hexagonal trisodium antimonide | vdW-DF3-opt2 | formation energy per atom: -0.45 eV/atom [measured: formation enthalpy -0.5687 eV/atom (298 K)]
hexagonal Lu5Ge3 (P6_3/mcm) | AM05 | formation energy per atom: -0.81 eV/atom [measured: formation enthalpy -744.8 kJ/mol (298.15 K)]
rocksalt sodium bromide (Fm-3m) | revPBE+D3 (remark: without LO-TO splitting) | top zone-centre optical mode: 151 cm-1 [measured: NaBr (Fm-3m): highest zone-centre phonon 135 cm⁻¹ (film, far-infrared transmission)]
cubic elemental sodium (Im-3m) | PBEsol | shear modulus (isotropic average): 2.89 GPa | polycrystalline elastic modulus E: 7.73 GPa | ν_iso: 0.338 | C11: 9.0 GPa | C12: 7.4 GPa | C13: 7.4 GPa [measured: shear modulus 2.53 GPa (bcc, 298 K), Young's modulus 6.8 GPa (bcc), Poisson's ratio 0.34 (bcc, 298 K), C11 7.69 GPa (bcc, single crystal, 299 K), C12 6.2 GPa (single crystal, 298 K, adiabatic)]
PbBrF (P4/nmm) | optB86b-vdW | calculated VBM–CBM gap: 2.56 eV
half-Heusler TiPtSn | MS2 | lattice parameter a: 6.160 angstrom [measured: a = 6.16 Å (diffraction)]
cubic yttrium iron garnet (Ia-3d) | r2SCAN+D3 | shear modulus (isotropic average): 75.9 GPa | polycrystalline elastic modulus E: 198 GPa | ν_iso: 0.304 | C11: 272 GPa | C12: 116 GPa | C13: 116 GPa [measured: shear modulus 77.4 GPa (garnet, 298 K, Hill average of single-crystal stiffnesses), Young's modulus 200.5 GPa (polycrystal, 295 K), Poisson's ratio 0.29, C11 268 GPa (298 K, ultrasonic velocities), C12 107.7 GPa (garnet, single crystal, 298 K)]
rocksalt nickel monoxide | RPBE (remark: without LO-TO splitting) | top zone-centre optical mode: 308 cm-1 [measured: highest zone-centre phonon 399 cm⁻¹ (at room temperature, by infrared reflectivity, on a single crystal)]